formula, space group, case, theory, remark, result, experiment
CaZn2Al2, P4/nmm, -, PET-OMat-S (machine-learned potential), -, VRH shear modulus G 24.54 GPa; Hill-averaged Young's modulus 64.40 GPa; elastic stiffness c11 81.19 GPa; elastic stiffness c12 33.08 GPa; elastic stiffness c13 51.66 GPa; elastic stiffness c33 86.82 GPa, -
VMoSe4, P-6m2, -, rVV10, -, volume 21.3 Å^3/atom, -
PbZn3S4, P-43m, -, r2SCAN+rVV10+SOC, -, conduction-band effective mass 0.36 m₀, -
WZ GaAs, -, +4.5% shear strain between [0001] and [11-20], LDA, -, strain energy per atom 4.959 meV per atom; shear stress τ 1.578 GPa, -
ordered W0.5Mo0.5S2, #187, +4.5% biaxial strain in the (0001) plane, vdW-DF-cx, -, calculated bandgap 0.22 eV, "unstrained W0.5Mo0.5S2 (alloy, P63/mmc): band gap = 1.4 eV (photoluminescence at ambient conditions)"
Ge2Sc2Se5, #160, -, r2SCAN+rVV10, -, volume 24.0 Å^3/atom, -
RbNa2YCl6, R3, -, PBEsol, -, θD from the mean sound velocity 176.2 K, -
Ti6AgGa, #187, -, r²SCAN, -, enthalpy of formation -0.11 eV/atom, -
InPO4, #20, -, PBEsol, -, min. optical phonon freq. at Γ (imag. as negative) 50.97 cm^-1; direction-averaged optical dielectric constant 2.753; long-wavelength refractive index n∞ averaged over polarisation directions 1.659, "InPO4 (orthorhombic, Cmcm): refractive index = 1.618 (middle principal value)"
MnFeZn4, #123, -0.8% uniaxial strain along [100], r²SCAN, -, mean density of states in a window of roughly ±0.2 eV centred on EF 0.467 states/eV per atom; spin polarization near EF -45.11 %; maximum site-projected spin moment 3.862 Bohr magnetons; strain energy per atom 0.455 meV per atom; uniaxial tensile stress (negative in compression) -0.851 GPa, -
rutile SnO2, -, -, r²SCAN, -, min. optical phonon freq. at Γ (imag. as negative) 118.4 cm^-1; average κL at 300 K 46.27 W/m-K; phonon thermal conductivity κph in the plane normal to c at 300 K 38.86 W/m-K; lattice thermal conductivity κL along c at 300 K 61.09 W/m-K; lattice thermal conductivity (κxx + κyy + κzz)/3 at 300 K with one isotope per element 49.05 W/m-K, "thermal conductivity = 30.3 W/(m K) (ceramic, 311 K, 98% SnO2, bulk density 6.62 g/cm3), thermal conductivity = 55 W/(m K) (rutile, in the basal plane), thermal conductivity = 51.4 W/(m K) (tetragonal, single crystal, along c, 298 K, laser flash)"
MoW2N6, #21, -, r²SCAN, -, maximum first-shell bond length around molybdenum 1.835 Å, -
TaRuCo, #194, at 9 GPa, PET-OMat-S (machine-learned potential), without LO-TO splitting, highest phonon wavenumber at q = 0 (without LO–TO splitting) 265 cm^-1, -
ordered Pd4Te0.5S0.5, #81, -, HSE06, -, mean density of states in a window of roughly ±0.2 eV centred on EF 0.339 states/eV per atom, -
AgMgCuSe2, P2/c, -, HSE06, -, calculated bandgap 2.23 eV, -
Hf2Ti2Al3, P6/mmm, -, r²SCAN, -, enthalpy of formation -0.33 eV/atom, -